First-principles data

crystal & space group & system & observed & theory & result \\
\hline
monoclinic GeSiO$_{4}$ & P2$_{1}$ & +1.6% uniaxial strain along [001] & - & mBJ & theoretical direct band gap 6.872 eV \\
gahnite (zinc aluminate) & - & - & volume 9.44 Å³/atom (diffraction) & CHGNet 0.3.0 (machine-learned potential) & V/N 9.8 Å³ per atom \\